(110) SiO$_{2}$ surface in I$\bar{4}$, 6.2 Å thin film; BKS (force field) (remark: doubtful); surface energy: 2.48 J m⁻² [lab value: SiO2 (amorphous): mean surface energy = 0.27 J/m² (surface enthalpy)]
tr6-CaSi$_{2}$, aluminum-on-silicon substitution (site 1 of 2), 6.25% Al doping; GGA-PBE; density of states N(E) averaged over approximately E$_{F}$ ± 0.4 eV: 0.198 states/eV per atom
InAlPSb in R3m, (11-20) surface, 6.3 Å film; DFT-LDA; surface energy: 0.58 J m⁻²
Sr$_{4}$Nb$_{2}$TiPbO$_{12}$ in P4/mmm; MACE-MPA-0 (machine-learned potential); maximum zone-centre phonon frequency ω$_{max}$ of the modelled cell: 706.2 cm⁻¹
PdAl, (110) film, thickness ≈ 9 Å; GGA-PBE; computed bandgap: 0.00 eV
Fe2CoPd in P4/mmm, (110) surface, 5.8 Å film; GGA-PBE; magnetic moment: 2.00 Bohr magnetons per atom
(110) γ-CuI surface, 4.2 Å thin film; PET-MAD-S 1.6+D3(BJ) (machine-learned potential); surface energy: 0.28 J m⁻²
(11$\bar{2}$0) Li$_{4}$PCl surface in R$\bar{3}$m, 4.2 Å thin film; PBE0@PBE; computed bandgap: 3.08 eV
(110) zinc-blende MgTe surface, 6.9 Å thin film; HSE06 hybrid DFT; electron affinity: 3.17 eV
SnGe$_{4}$SiN$_{8}$ in C2/m, neutral tin antisite on the germanium site (4-fold site), 28-atom simulation cell, with respect to the elemental phases; revPBE (remark: doubtful: it includes the strain energy of another functional's geometry); formation enthalpy: 1.05 eV
MoWSi4 in Cmmm; DFT-LDA (remark: doubtful: it includes the strain energy of another functional's geometry); ΔH$_{f}$: -0.51 eV/atom
(010) Nb$_{2}$AsP surface in Imm2, 6.8 Å thin film; PET-OMat-S (machine-learned potential); surface energy: 2.31 J m⁻²
HgTe in F-43m; RPBE (remark: doubtful: the k-mesh, or the interpolation on it, may be too coarse); G$_{Hill}$: 10.61 GPa; isotropic Young's modulus in the Voigt–Reuss–Hill (VRH) scheme: 28.42 GPa; elastic stiffness c11: 36.91 GPa; elastic stiffness c12: 25.67 GPa; elastic stiffness c44: 16.22 GPa; polycrystalline Poisson's ratio ν (Hill average): 0.339 [lab value: shear modulus = 14.6 GPa (290 K, Hill average from single-crystal stiffnesses), Young's modulus = 39.4 GPa (290 K, Hill average from single-crystal stiffnesses), C11 = 53.6 GPa (cubic), C12 = 38.1 GPa (zincblende, 290 K), C44 = 20.4 GPa (single crystal, 290 K), Poisson's ratio = 0.344 (isotropic average of measured elastic constants)]
rhombohedral BaTiO$_{3}$ in R3m; DFT-LDA; computed bandgap: 2.05 eV [lab value: BaTiO3 (perovskite, P4mm): band gap = 3.3 eV (approximate)]
CoAgAl$_{2}$ in P4/mmm, nickel-on-cobalt substitution, 25% Ni-doped, at a (001) biaxial strain of -3% (ordered structure's axes); GGA-PBEsol (remark: doubtful); total magnetic moment per cell: 0.964 Bohr magnetons
K$_{3}$ClI$_{2}$ in C2/m, neutral missing iodine atom, 24-atom supercell, +2.4% in-plane biaxial strain, (11$\bar{2}$0)-oriented in the ordered crystal's frame, pure-element reservoirs; GGA-PBEsol; formation enthalpy: 3.68 eV